Crystal  Space group  Case  Theory  Remark  Result  lab value
CuAu-type copper indium sulfide  -  nickel incorporated on the copper sublattice, 1 of 8 replaced  DFT-PBEsol  -  calculated occupied-unoccupied gap 0.000 eV  -
3R-MoSSe  R3m  sheet, 3 layers  optB86b-vdW  -  calculated energy gap 0.2 eV  MoSSe (P3m1): optical gap 1.78 eV (film, 1 layer, 0 K, photoluminescence of the neutral exciton)
AuAgIn  F-43m  tin incorporated on the indium sublattice, 1 of 8 replaced  DFT-PBEsol  doubtful  D(E) averaged from about 0.4 eV below to about 0.4 eV above E$_F$ 0.365 states/eV per atom  -
ordered Ge$_{0.25}$Si$_{0.75}$ (100)  Fmm2  7.8 Å slab, dangling bonds saturated with H  DFT (LDA)  -  calculated lowest direct bandgap 1.367 eV  -
Pb$_3$SO$_6$  P2$_1$/m  isolated sheet, 2-layer slab  rev-vdW-DF2  -  cleavage energy E$_{cl}$ 0.7 J m⁻²  -
W$_3$Re  Immm  -  EAM (force field)  -  volume 15 A^3/atom  -
TaSiAs  P4/nmm  neutral Ta-on-As antisite, 24-atom cell  DFT-r2SCAN  -  average outward relaxation of the first-neighbor shell around the defect -0.005 Å; maximum host-atom displacement Δr$_{max}$ 0.092 Å  -
ordered GeS$_{0.25}$Te$_{0.75}$  Pm  neutral germanium vacancy (next to 2 S and 2 Te), 32-atom host supercell, chemical potentials taken from the elemental phases  DFT-PBEsol  -  defect formation energy -0.1 eV  -
CsKTl$_2$O$_2$  P-1  -  vdW-DF2  -  E$_{form}$ -1.2 eV/atom  -
Ag$_2$Cu$_3$Al$_5$ (010)  C2/m  thickness t = 6.2 Å  DFT-PBEsol  -  specific surface energy 1.3 J m⁻²  -
SrPdCdGa$_2$  Cmme  gold incorporated on the cadmium sublattice, 1 of 6 replaced  DFT-PBEsol  -  ΔE$_{sub}$ -0.5 eV  -
LaYAl$_2$O$_6$  R32  neutral yttrium antisite on the aluminum site, 40-atom host supercell, chemical potentials taken from the elemental phases  DFT-PBE  -  defect formation energy 1.3 eV  -
WNbSi$_4$  -  thin film exposing the (001) face, with a thickness of about 12 Å  DFT-PBEsol  -  D(E) averaged from about 0.2 eV below to about 0.2 eV above E$_F$ 0.438 states/eV per atom  -
rutile tin dioxide  -  neutral interstitial lithium atom, Sn-rich case, periodic cell with 24 atoms  DFT-r2SCAN  -  defect formation energy -0.5 eV  -
gallium phosphide (110)  -  thickness t = 15.4 Å  PBE+D3(BJ)  -  IP 5.3 eV  ionisation energy 6.01 eV ((110) face)
wolframite-type nickel tungstate  -  neutral nickel vacancy, supercell of 24 atoms  DFT-r2SCAN  not the ground state  net μ$_{spin}$ per cell 4 Bohr magnetons; maximum local spin moment 1.423 Bohr magnetons  -
NaCoF$_4$  Cmmm  oxygen incorporated on the fluorine sublattice (next to 1 Co), 25% O-doped  DFT-PBEsol  -  net μ$_{spin}$ per cell 3 Bohr magnetons; maximum local spin moment 1.773 Bohr magnetons  -
iridium oxide  -  thin film exposing the (100) face, about 9 Å thick, with sulfur in place of the outermost oxygen  r2SCAN+SOC  -  work function φ 5.6 eV  -
TaCuAl$_{10}$  P-1  neutral interstitial carbon atom, 36-atom host supercell, chemical potentials taken from the elemental phases  MACE-MPA-0 (machine-learned potential)  -  defect formation energy 0.9 eV  -
TaVO5  P2/m  -  DFT-PBE  -  E$_{form}$ -2.5 eV/atom  -
ordered Hf$_{0.5}$Ti$_{0.5}$N (110)  P4/mmm  thickness t = 6.6 Å  DFT (LDA)  doubtful: the k-mesh, or the interpolation on it, may be too coarse  D(E) averaged from about 0.2 eV below to about 0.2 eV above E$_F$ 0.435 states/eV per atom  -
B$_2$NAs  C2/m  -  r2SCAN+rVV10  -  D(E) averaged from about 0.2 eV below to about 0.2 eV above E$_F$ 0.130 states/eV per atom  -
TiO2(B)  C2/m  -  DFT-PBE  -  ρ 3.634 g/cm^3; average nearest-neighbor distance 1.861 Å; cell length a 12.27 Å; length of lattice vector b 3.756 Å; lattice parameter c 6.625 Å; β (conventional cell) 107.0 °  density 3.73 g/cm³ (TiO2(B), monoclinic), a = 12.197, b = 3.754, c = 6.535 Å (on the paper's own axes)
CoNiAg$_2$Cu$_4$  P4/nmm  -  PET-OMat-S (machine-learned potential)  -  E$_{form}$ 0.2 eV/atom  -